DFT results

Pd4Te3Cl4 (P-1); HSE06+D3; atomic volume 23.4 A^3/atom
AlYb3O (Pm-3m); DFT (r2SCAN); atomic volume 21.1 A^3/atom
GaCdSbTe (R3m); DFT (PBEsol); shear modulus 21 GPa; Young's modulus of elasticity 55 GPa
CrSi2-type Sn2Hf(11-21); DFT (r2SCAN) (remark: on (11−21), with the saddle 0.27 eV below the gas); r2SCAN NH3(g) dissociative chemisorption barrier 0.00 eV
Y2SiTe (R-3m); DFT (r2SCAN); bulk modulus B 64 GPa
Tl2MnTh6 (P-62m); DFT (r2SCAN); net spin moment 0.00 μB per atom
GaLu15O16Se8 (Cm), start: r²SCAN; GW (G0W0@r2SCAN); theoretical band-gap energy 3.10 eV
barium tetragermanate (BaGe4O9) (P321); DFT (r2SCAN) (remark: or more); hole effective mass in the heaviest direction 50 m_e
La2Ru3Ga9 (Cmcm), (001) surface; DFT (r2SCAN); surface energy 1.27 J/m²
BiK3As6Se12(0001) (P-3); RPBE (remark: relaxed again to a c axis 14% longer than its try's); H adsorption energy (RPBE) 0.99 eV
Heusler Zn2AuAg(3 3 1); DFT (r2SCAN); E_vac − E_F 4.46 eV
Pd7W (I4/mmm); DFT (PBEsol); atomic volume 14.6 A^3/atom
diiron boride (Fe2B) (I4/mcm); DFT (PBEsol); shear modulus 161 GPa; Young's modulus of elasticity 395 GPa; vs observed: Young's modulus = 284.39 GPa (tetragonal)
lithium thioantimonate (Li3SbS4) (Pmn21); DFT (r2SCAN); shear modulus 14 GPa; Young's modulus of elasticity 36 GPa
Ga24GeSi7C8N24 (Cm); r2SCANh; theoretical band-gap energy 3.73 eV
Zn2La2O5 (Pnma); DD-RSH-CAM with spin-orbit coupling; theoretical band-gap energy 4.72 eV
Ca2Te3O8 (C2/c); DFT (r2SCAN); ρ_calc 4.07 g/cm^3; ΔE vs. competing phases 16 meV atom⁻¹; cohesive energy E_c 4.48 eV atom⁻¹
HfCaAs2 (R-3m); DFT (r2SCAN); ρ_calc 6.72 g/cm^3; ΔE vs. competing phases -138 meV atom⁻¹; cohesive energy E_c 4.90 eV atom⁻¹; density of states at the Fermi level 0.11 per eV per atom
NaTa3N5 (Cmcm), compare: mixture; DFT-LDA; DFT-LDA bandgap E_g 0.00 eV
silver metaborate (AgBO2) (Cc); hybrid DFT (HSE06); theoretical band-gap energy 2.80 eV
Ga2SeS5 (P1); r2SCAN+rVV10; bulk modulus B 21 GPa
NaLa2RuO6 (P21/c); DFT (r2SCAN); largest atomic magnetic moment 1.58 μ_B; saturation magnetisation μ_0M_s 0.00 T; energy by which FM order is favored over the best competing order -9 meV per magnetic atom; vs observed: ordered moment = 1.87 μB (for Ru, at 4 K, by neutron diffraction, on a powder)
sulfur(IV) oxide (SO2) (Aea2); r2SCAN+rVV10; atomic volume 17.0 A^3/atom; vs observed: volume = 18.45 Å³/atom (143 K, diffraction)
AlGaCu2Se2S2 (C2); TASK; theoretical band-gap energy 1.97 eV